At the RPBE level, rhombohedral Mn3CoLi2O8 (R-3m, rhombohedral) shows a largest atomic spin magnetic moment of 2.538 Bohr magnetons.
According to PBE, monoclinic Pb2InV11Mg15 (Cm, monoclinic) has a formation energy from the elements of 0.32 eV per atom.
According to PET-OMat-S (machine-learned potential), hexagonal MoTiN2 (P-6m2, hexagonal) (P = 3 GPa) has a V/N of 9.8 Å3/atom.
According to PBE, VTaO4 (Cmmm) (+1% biaxial strain in the (100) plane) has a total magnetic moment per atom of 0.33 Bohr magnetons per atom.
According to r²SCAN+SOC, trigonal Ga2NP (P3m1, trigonal) (uniaxial strain ∥ [0001]: -1.2%) has a DOS near E_F (about ±0.2 eV) of 0.058 states/eV per atom.
At the GLLB-SC level, CaCl2-type CaBr2 (Pnnm, orthorhombic) (uniaxial strain ∥ [010]: -0.5%) shows a hole conductivity effective mass (directional harmonic mean) of 1.032 m_e.
At the LDA level, B20 NiSi (P213) shows a V/N of 10.9 Å3/atom. Experimentally, NiSi (Pnma) has a volume of 12.09 Å³/atom (diffraction).
At the PBEsol level, tetragonal Ni6CoMn (P4/mmm, tetragonal) (uniaxial strain ∥ [110]: -1%) shows a V/N of 10.6 Å3/atom.
According to PBE0@PBE, rhombohedral Al3GaO6 (R3, rhombohedral) has a calculated band-gap energy of 7.41 eV. In experiments on Al3GaO6 (alloy, R-3c), the band gap is 7.88 eV (film, XPS energy-loss onset).
According to PBE+U, orthorhombic TaVSr4O8 (Cmmm, orthorhombic) has a V/N of 14.6 Å3/atom.
According to AM05, tetragonal HgRb2F4 (I4/mmm, tetragonal) (P = 2 GPa) has a calculated lowest direct band-gap energy E_dir of 3.740 eV.
At the r2SCAN level, monoclinic ZrHfGe2O8 (Cm, monoclinic) shows a formation energy from the elements of -2.69 eV per atom.